First-principles data

Calculations on Au4 Fe3 Ni1 (space group P2/m, monoclinic) with PBEsol yield a calculated band gap of 0.0 eV. Calculations on the (100) surface plane of O4 Pb1 Ru1 (space group P-421m, tetragonal) (d_slab = 9.5 Å) with PBE yield a calculated band gap of 0.0 eV. With LDA, we obtain for an atomically thin sheet of O6 Pb1 V2 (space group C2/m, monoclinic) (thickness of 2 layers) a calculated band gap of 1.9 eV. Measurements on bulk O6 Pb1 V2 (Pnma) find a band gap of 2.6 eV. Calculations on the (100) surface of Y2BiO2 (space group I4/mmm) (7.8 Å film) with PBE yield a calculated band gap of 0.0 eV. Measurements on bulk Y2BiO2 (I4/mmm) find a band gap of 0 eV (a metal, no gap). With PBE0@PBE, we obtain for the (100) surface plane of rutile GeO2 (space group P42/mnm, tetragonal) (d_slab = 11.1 Å) a calculated band gap of 4.7 eV. In the lab, bulk GeO2 (rutile, P42/mnm) shows a band gap of 4.68 eV. Calculations on the (11-20) surface plane of Al2 N1 P1 (space group R3m, rhombohedral) (d_slab = 6.9 Å) with HSE06 yield a calculated band gap of 2.2 eV. With r2SCAN, we obtain for the (010) surface plane of Co1 Cu1 Ni1 Sn1 (space group P21/m, monoclinic) (d_slab = 4.3 Å) a calculated band gap of 0.0 eV. With PBE0, we obtain for InAlO3 (space group R3c) a calculated band gap of 5.0 eV.